Simulation summary

HSE06@PBE gives MgP₂SnS₆ (No. 5) a calculated smallest direct gap of 2.935 eV.
DFT-PBE gives TiPdNi₂Si₄ (No. 6) (remark: doubtful: it includes the strain energy of another functional's geometry) a formation energy of -0.4 eV per atom.
DFT (LDA) gives an Al_Ge center (next to 3 C) in Ge₃C (No. 160) (substituted fraction x = 1/21) a lattice constant a of 3.539 Å, a lattice constant c of 18.19 Å, a mean distance from the doped site to its 3 nearest neighbours of 2.138 Å and a change in volume per atom of -1.114 %.
DFT-r2SCAN predicts that the (10-10) surface of wurtzite GaP (P63mc) (10.0 Å film) has a mean distance to the nearest neighbour of 2.312 Å, a distance between the film's outermost nuclei of 8.165 Å and a shortest distance between two atoms of 2.245 Å.
rSCAN predicts that a Ba_Na center (11-fold site) in Na₅Cd₂As₃ (No. 139) (20% Ba doping) has a density of states within about 0.4 eV of the Fermi level of 0.264 states/eV per atom.
DFT-PBEsol gives the (110) surface of TiPdSi (No. 216) (thickness t = 6.2 Å) a work function of 4.2 eV.
DFT-PBEsol gives the (11-20) surface of LaCu2 (P6/mmm) (8.6 Å film) a mean distance to the nearest neighbour of 2.623 Å, a distance between the film's outermost nuclei of 6.292 Å and a shortest distance between two atoms of 2.424 Å.
HSE06+D3(BJ) gives the (010) surface of SnGeN₂ (No. 46) (thickness t = 3.8 Å) an electron affinity of 3.7 eV.
DFT (LDA) predicts that the (0001) surface of α-quartz germania (No. 154) (thickness t = 7.7 Å) (remark: doubtful: it includes the strain energy of another functional's geometry) has a surface energy of 0.8 J/m².
DFT-r2SCAN gives the (112̄0) surface of B₄N₃P (No. 156) (thickness t = 5.4 Å) an electron affinity of 4.0 eV.
DFT (LDA) predicts that an atomically thin sheet of cadmium chloride (CdCl₂) (No. 166) (number of layers: 3) has an electron affinity of 4.7 eV.
PET-OMat-S (machine-learned potential) predicts that a neutral W_Zr center in Zr₃W₂Si₃ (No. 193) (32-atom supercell, referenced to the pure elements) has a formation energy of 1.7 eV.
PBEsol+D3 predicts that an O_C center in Si₂CGe (No. 25) (substituted fraction x = 1/8) (remark: doubtful: it includes the strain energy of another functional's geometry) has a substitution energy of -3.5 eV.
Tersoff (force field) gives Si₃C (No. 156) a volume of 14 Å³ per atom.
DFT-PBEsol gives the (100) surface of gallium antimonide (GaSb) (No. 119) (thickness t = 16.4 Å) a density of states within about 0.2 eV of the Fermi level of 0.391 states/eV per atom.
r2SCAN+D3(BJ) gives a sheet of 3R-WS2 (R3m) (1 layer) a cleavage energy of 0.5 J/m².
DFT-HSE06 gives a sheet of β-GaSe (P63/mmc) (4 layers) an electron affinity of 3.7 eV. Experimentally, GaSe (phase not stated) has an electron affinity of 3.35 eV.
PET-OMat-S (machine-learned potential) gives InMo7 (Im-3m) a bulk modulus of 216 GPa.
DFT-PBEsol predicts that pyrochlore lanthanum zirconate has a bulk modulus of 169 GPa. When it is measured, the bulk modulus is 168 GPa (powder, synchrotron XRD in a diamond anvil cell).
DFT-r2SCAN predicts that an atomically thin sheet of Zr₃PtSeS₇ has an ionization energy of 6.5 eV.
vdW-DF gives CuAlCr₄S₈ (No. 216) a largest spin moment on one atom of 2.877 μB. In the lab, it shows an ordered moment of 2.2 μB (for Cr, 2 K, powder neutron diffraction).
DFT (LDA) predicts that CoNi₂Si₄Ge₂ (No. 44) (remark: doubtful: it includes the strain energy of another functional's geometry) has an energy of mixing from CoNi2Si6 and CoNi2Ge6 in the Immm structure of 28.58 meV/atom.
DFT-PBE predicts that the (0001) surface of hcp copper (thickness t = 6.3 Å) has a work function of 4.7 eV. Experimentally, Cu (fcc, Fm-3m) has a work function of 4.65 eV (polycrystal, photoelectric).
DFT-PBEsol predicts that the (101̄0) surface of Ta₂WN₃ (No. 189) (thickness t = 17.9 Å) has a density of states within about 0.2 eV of the Fermi level of 0.422 states/eV per atom.
DFT-HSE06 predicts that a neutral Nᵢ center in Sc₃AlIn₂N₆ (No. 157) (simulation box of 36 atoms) has a calculated widest gap near the Fermi level of 1.565 eV, a calculated gap between filled and empty levels of 1.565 eV, a net spin moment of the cell of 1 μB and a largest spin moment on one atom of 0.225 μB.
RPBE+D3 gives an atomically thin sheet of BiSbSeTe₂ (No. 160) (number of layers: 2) (remark: doubtful) an electron affinity of 4.4 eV.
r2SCAN+D3(BJ)-ATM gives a neutral P_C center in Ti₃Mo₃C₂P₄ (No. 164) (48-atom supercell, referenced to the pure elements) a formation energy of -0.7 eV.
DFT-PBE predicts that the (110) surface of Mn₃Al (No. 225) (thickness t = 6.1 Å) (remark: not the ground state; doubtful: the cells may be in different spin or electronic states, so their differences needn't come from the stated change) has a magnetic moment of 0.9 μB per atom.
SCAN gives Co₂Os (No. 15) a density of states within about 0.4 eV of the Fermi level of 1.160 states/eV per atom.
PW91 gives the (100) surface of NbW (Cmmm) (11.2 Å film) a density of states within about 0.2 eV of the Fermi level of 1.174 states/eV per atom.
DFT (LDA) predicts that a (110)-oriented film of VFe (thickness ~10 Å, Al replacing the outermost V atoms) (remark: doubtful) has a work function of 4.8 eV.
PBE0@PBE gives Sn₄S₅Se₃ (No. 8) a calculated widest gap near the Fermi level of 1.967 eV and a calculated gap between filled and empty levels of 1.967 eV. Experimentally, SnS1.25Se0.75 (alloy, P-3m1) has an optical gap of 1.71 eV (300 K, piezoreflectance).